Measurements on Li3AlN2 (Ia-3) find a volume of 8.87 Å³/atom (diffraction). At the r²SCAN+rVV10 level, lithium aluminum nitride [Ia-3] shows a volume of 8.7 Å³ per atom.
At the a learned potential, on a structure that the potential relaxed and DFT didn't level, SrMo2O5 [Cmmm] shows a volume by a learned potential, on a structure that it relaxed and DFT didn't of 11.49 Å³ per atom, a formation energy by a learned potential, on a structure that it relaxed and DFT didn't of -2.371 eV per atom and an energy above rivals by a learned potential, on a structure that it relaxed and DFT didn't of 91 meV per atom.
According to r2SCAN meta-GGA, Mn3Fe3BP2 [P-62m] has a density of 6.87 g/cm³, an energy above competing phases of 9 meV/atom, a cohesive energy of 4.52 eV/atom and a states at Fermi level of 0.29 per eV per atom.
According to DFT (PBEsol), RbY3HfZrO9 [P21/m] has an energy of formation of -3.36 eV per atom.
At the r²SCAN+rVV10 level, a CaSnTe2(0001) slab [P-3m1] shows a surface energy of 0.40 J/m².
At the HSE06 hybrid DFT level, GaCrO3 [C2/m] shows a calculated band gap of 4.55 eV.
Experiment gives CaTa4O11 (P6322) a band gap of 4.4 eV (powder). According to PBE0, calciotantite (CaTa4O11) has a band gap by PBE0 of 5.90 eV.
According to r2SCAN meta-GGA, the (10-10) surface of AuScO2 [P63/mmc] has an ionization potential of 5.22 eV.
At the r2SCAN meta-GGA level, Li2BeO2 [Pna21] shows a volume of 7.4 Å³ per atom.
According to r2SCAN meta-GGA, Ta2Au2Al2C [P-3m1] has an energy of formation of -0.44 eV per atom.
According to r2SCAN meta-GGA, Pd2PtGe3 [Pnma] has a volume of 16.2 Å³ per atom.
At the r²SCAN+rVV10 level, the (001) surface of CaTh2N3F [Cmcm] (remark: the crystal distorts in a learned potential) shows a semilocal electron affinity of 2.05 eV and a semilocal ionisation energy of 3.45 eV.
At the r2SCAN meta-GGA level, IrGa [P213] shows a density of 15.15 g/cm³, an energy above competing phases of 20 meV/atom and a cohesive energy of 5.40 eV/atom.
According to r2SCAN meta-GGA, a ZnBe2S3(2-1-11) slab [P31] has a surface energy of 0.71 J/m².
According to HSE06 hybrid DFT, yttrium(III) fluoride [P-3c1] has a calculated least direct gap of 10.02 eV.
According to r2SCAN meta-GGA, HfTi2N3 [Immm] has an energy of formation of -1.90 eV per atom.